Simulation summary

[r2SCAN] InGa2SbBi2 [P3m1], +0.75% (0001) biaxial strain: volume = 33 Å³/atom
[rev-vdW-DF2] HfSSe [P-3m1]: volume = 23 Å³/atom
[MACE-MPA-0 (machine-learned potential)] Mg2TiGeO6 [R3], -1.6% (10-10) biaxial strain: volume = 10 Å³/atom
[PET-OMAD-S (machine-learned potential)] ordered In0.5Ga1.5O3 [Cm], under 12 GPa: volume = 10 Å³/atom
[PBEsol] spinel MnRh2O4, -2.4% (001) biaxial strain: volume = 11 Å³/atom
[PBEsol] La2Co3 [Cmce], +1% biaxial strain in the (001) plane: volume = 18 Å³/atom [measured: unstrained La2Co3 (Cmce): volume 19.59 Å³/atom (diffraction)]
[RPBE] cubic strontium hafnate [Pm-3m], under 5 GPa: volume = 14 Å³/atom
[PBEsol] Sr3SnSe [P3m1]: volume = 37 Å³/atom
[PBEsol] IrCoAl4 [Cmmm], uniaxially strained by -1.5% along [100]: volume = 16 Å³/atom
[r2SCAN] RuPdNi2Ge4 [Pm], -2.25% (001) biaxial strain: volume = 14 Å³/atom
[PET-OMat-S (machine-learned potential)] Mo3TlN [Pm-3m]: volume = 15 Å³/atom
[PBE] MgCoO2 [Cm] (remark: not the ground state): volume = 12 Å³/atom
[PBEsol] FeCo2 [P-6m2]: volume = 10 Å³/atom
[LDA] ordered ZnS0.75Se0.25 [P3m1]: volume = 19 Å³/atom
[PET-OMat-S (machine-learned potential)] Mn2NiS2Se [P3m1], -2% (11-20) biaxial strain: volume = 15 Å³/atom
[PBEsol] Mn3Co3Al2 [P-4m2]: volume = 11 Å³/atom
[PET-MAD-S 1.6 (machine-learned potential)] Ga3AlAs4 [P3m1], at 2 GPa: volume = 22 Å³/atom
[PBE] half-Heusler MnPtSn: volume = 20 Å³/atom [measured: volume 20.47 Å³/atom (diffraction)]
[BLYP] KBr [F-43m]: volume = 54 Å³/atom [measured: KBr (Fm-3m): volume 35.94 Å³/atom (diffraction)]
[PBEsol] BaNiF4 (barium nickel fluoride) [Cmc21]: volume = 14 Å³/atom [measured: volume 14.59 Å³/atom (296 K, diffraction)]
[PBE] tetragonal hafnia: volume = 11 Å³/atom [measured: HfO2 (P21/c): volume 11.53 Å³/atom (diffraction)]
[PET-OMat-S (machine-learned potential)] SnSi11 [P-4m2], +1% (001) biaxial strain: volume = 22 Å³/atom
[MACE-MPA-0 (machine-learned potential)] Ni3Sb2PBr [C2], uniaxially strained by +1.5% along [100]: volume = 19 Å³/atom
[PBEsol] SnGe5Si10 [P1]: volume = 22 Å³/atom